DFT-r2SCAN gives tetragonal europium copper phosphide EuCuP (I4_1md) a calculated band gap of 0.00 eV.
DFT-r2SCAN gives triclinic calcium palladium titanium oxide CaPd4Ti2O13 (P-1) a calculated min. direct gap of 0.79 eV.
DFT-PBE predicts that rhombohedral titanium niobium carbide TiNbC2 (R-3m) has a density of 6.37 g/cm³, a formation energy with respect to competing phases of -19 meV atom⁻¹, a cohesive energy of 7.72 eV/atom and a N(E_F) of 0.32 per eV per atom.
DFT-r2SCAN predicts that orthorhombic potassium palladium bromide KPdBr3 (Pnma) has a formation energy per atom of -1.04 eV/atom.
DFT-PBE gives hexagonal thallium(I) orthovanadate (Tl3VO4) (P6_3) a cell volume per atom of 25.9 Å3/atom.
DFT-r2SCAN gives cubic intermetallic Li3Rh3In2 (Pn-3m) a total magnetic moment per atom of 0.00 Bohr magnetons per atom.
DFT-r2SCAN predicts that B19 TiAu has a formation energy per atom of -0.48 eV/atom.
DFT-PBE predicts that KH2PO2 (C2/c) has a total magnetic moment per atom of 0.00 Bohr magnetons per atom.
DFT-HSE06 predicts that tetragonal beryllium vanadium oxide BeV2O6 (I-42d) has a calculated min. direct gap of 3.69 eV.
rev-vdW-DF2 gives antiperovskite potassium auride oxide a calculated min. direct gap of 0.53 eV.
Experiment gives CsNbB2O6 (Pmn21) a volume of 14.58 Å³/atom (diffraction). r2SCAN+rVV10 gives orthorhombic CsNbB2O6 (Pmn2_1) a cell volume per atom of 14.5 Å3/atom.
DFT-r2SCAN predicts that CsCoO2 (Cmce) has a density of 4.91 g/cm³, a formation energy with respect to competing phases of -30 meV atom⁻¹ and a cohesive energy of 4.22 eV/atom.
DFT-PBE gives cubic double perovskite Ba2CaReO6 a density of 6.62 g/cm³, a formation energy with respect to competing phases of -59 meV atom⁻¹, a cohesive energy of 5.76 eV/atom and a N(E_F) of 0.43 per eV per atom.
DFT-PBE gives rhombohedral rubidium thulium oxide RbTmO2 (R-3m) a density of 7.06 g/cm³ and a formation energy with respect to competing phases of -70 meV atom⁻¹.
DFT-r2SCAN predicts that CrB-type ScGa has a density of 4.78 g/cm³, a formation energy with respect to competing phases of -35 meV atom⁻¹, a cohesive energy of 4.12 eV/atom and a N(E_F) of 0.65 per eV per atom.
In the lab, Be2C (Fm-3m) shows a refractive index of 2.635. r2SCAN, of the electrons alone, at long wavelengths gives antifluorite beryllium carbide a refr. index of 2.562 and a double refraction of 0.000.
r2SCAN+U+rVV10 fit to orders, mean field predicts that orthorhombic vanadium tetrafluoride (VF4) (Cmce) has a Néel temperature in the mean-field approximation from a fit to the energies of magnetic configurations of 46 K.
DFT-r2SCAN predicts that trigonal lithium calcium yttrium fluoride LiCaYF6 (P-3) has a cell volume per atom of 11.4 Å3/atom.
DFT-r2SCAN predicts that tetragonal intermetallic ZrTa2V6 (I4_1/amd) has a formation energy per atom of -0.03 eV/atom.
r2SCAN+U gives trigonal strontium nickel niobate (Sr3NiNb2O9) (P-3m1) a largest atom-resolved magnetic moment of 1.71 μ_B, a μ_0M of 0.00 T and an energy of the lowest non-ferromagnetic order relative to the ferromagnetic state of -2 meV per magnetic atom.
DFT-r2SCAN gives Sc2Pt3Ge2 (Pbam) a cell volume per atom of 16.8 Å3/atom.
r2SCAN+U gives triclinic manganese iron titanium oxide Mn2Fe3Ti3O12 (P1) a formation energy with respect to competing phases of 23 meV atom⁻¹.
DFT-r2SCAN gives rhombohedral rubidium barium chromium oxide Rb2BaCr2O8 (R-3m) a cell volume per atom of 16.6 Å3/atom.
r2SCAN+D4 predicts that triclinic (PHClF)(PClF2) (P1) has a cell volume per atom of 20.8 Å3/atom.
DFT-HSE06 gives cubic intermetallic Na2TlBi (Fm-3m) a calculated min. direct gap of 0.46 eV.
DFT-r2SCAN predicts that KInSn (Pnma) has a cell volume per atom of 31.4 Å3/atom.
r2SCAN+rVV10 predicts that RbScS2 (R-3m) has a shear modulus of 34 GPa and a Young's modulus of elasticity of 85 GPa.
HSE06+D3 predicts that orthorhombic beryllium bromide (BeBr2) (Pca2_1) has a calculated band gap of 5.15 eV.
DFT-r2SCAN predicts that hexagonal intermetallic SrIr (P6_3/mmc) has a cell volume per atom of 27.5 Å3/atom.
r2SCAN+U predicts that Cu2MnP2O7 (C2/c) has a calculated min. direct gap of 2.30 eV.
DFT-r2SCAN gives Li4Mn2Sb3 (Cc) a total magnetic moment per atom of 1.00 Bohr magnetons per atom.
As measured, TaBO4 (I41/amd) has a density of 7.86 g/cm³ (behierite). DFT-PBE gives TaBO4 (I41/amd) a density of 7.81 g/cm³ and a cohesive energy of 7.15 eV/atom.